{"formula": "InGa2SbAs4", "sg": "Pmm2", "case": "at the lattice parameters of InGa2AlAs4", "xc": "HSE06 hybrid DFT", "theoretical VBM–CBM gap [eV]": 0.00}
{"formula": "HfTa2", "sg": "P6/mmm", "xc": "LDA (VWN)", "theoretical VBM–CBM gap [eV]": 0.00}
{"formula": "Zr4Bi3AsSe4", "sg": "Cm", "xc": "HSE06 hybrid DFT", "theoretical VBM–CBM gap [eV]": 0.00}
{"formula": "PbHfO3 (lead hafnate)", "sg": "R3m", "case": "biaxially strained by -1.5% in the (0001) plane", "xc": "EV93", "theoretical VBM–CBM gap [eV]": 3.50, "expt.": "unstrained PbHfO3 (perovskite, Pbam): band gap 3.4 eV (optical measurement)"}
{"formula": "Ca3GeF2", "sg": "Cmcm", "xc": "PBE0", "theoretical VBM–CBM gap [eV]": 2.07}
{"formula": "SrCa5O6", "sg": "C2/m", "xc": "QSGW", "theoretical VBM–CBM gap [eV]": 7.27}
{"formula": "MgRuCuSn", "sg": "F-43m", "xc": "BEEF-vdW", "theoretical VBM–CBM gap [eV]": 0.00}
{"formula": "AlNb2Mo3", "sg": "P2/m", "xc": "HSE06 hybrid DFT", "theoretical VBM–CBM gap [eV]": 0.00}
{"formula": "Cs2MgH4", "sg": "I4/mmm", "xc": "vdW-DF2", "theoretical VBM–CBM gap [eV]": 3.14}
{"formula": "WAu5", "sg": "P2/m", "xc": "HSE06 hybrid DFT", "theoretical VBM–CBM gap [eV]": 0.00}
{"formula": "SrCuH3", "sg": "Cmc21", "xc": "HSE06 hybrid DFT", "theoretical VBM–CBM gap [eV]": 2.07}
{"formula": "pyrochlore lanthanum zirconate", "xc": "GGA-PBEsol", "theoretical VBM–CBM gap [eV]": 3.89}
{"formula": "MnS2 (manganese disulfide)", "sg": "R-3m", "case": "biaxially strained by +2.4% in the (0001) plane", "xc": "N12", "theoretical VBM–CBM gap [eV]": 0.00, "expt.": "unstrained MnS2 (Pa-3): band gap 2.0 eV (approximate value quoted from Zhou et al.)"}
{"formula": "BaSr3Hf4O12", "sg": "P4/mmm", "case": "at the lattice parameters of BaSr3Ti4O12", "xc": "HSE12s", "theoretical VBM–CBM gap [eV]": 5.76}
{"formula": "Cd2Zn3S5", "sg": "R3m", "xc": "r2SCANh", "theoretical VBM–CBM gap [eV]": 2.46}
{"formula": "TaRu2Si", "sg": "P4/mmm", "case": "at the lattice parameters of WRu2Si", "xc": "r2SCAN meta-GGA", "theoretical VBM–CBM gap [eV]": 0.00}
{"formula": "TaNi2Al", "sg": "Fm-3m", "xc": "optB88-vdW", "theoretical VBM–CBM gap [eV]": 0.00, "expt.": "band gap 0 eV (Heusler, a metal, no gap)"}
{"formula": "AlB2N3", "sg": "Cmc21", "case": "at p = 8 GPa", "xc": "DFT-LDA", "theoretical VBM–CBM gap [eV]": 4.25}
{"formula": "I8BrCl3", "sg": "P1", "case": "biaxially strained by -2.25% in the (100) plane", "xc": "HSE06+D3(BJ)", "theoretical VBM–CBM gap [eV]": 2.33}
{"formula": "AlB4N5", "sg": "I-4m2", "xc": "r2SCAN meta-GGA", "theoretical VBM–CBM gap [eV]": 3.89}
{"formula": "Sc3InN4", "sg": "Cmmm", "case": "+4.5% biaxial strain in the (001) plane, other dimensions held", "xc": "HSE06 hybrid DFT", "theoretical VBM–CBM gap [eV]": 1.73}
{"formula": "BaSnWO6", "sg": "P312", "case": "at the lattice parameters of BaPtWO6", "xc": "HSE06 hybrid DFT", "theoretical VBM–CBM gap [eV]": 4.17}
{"formula": "H2ScBr5", "sg": "P1", "xc": "HSE06+D3(BJ)", "theoretical VBM–CBM gap [eV]": 4.08}
{"formula": "Mg2CdSc6In3", "sg": "C2/m", "case": "biaxially strained by -1.2% in the (100) plane", "xc": "HISS", "theoretical VBM–CBM gap [eV]": 0.00}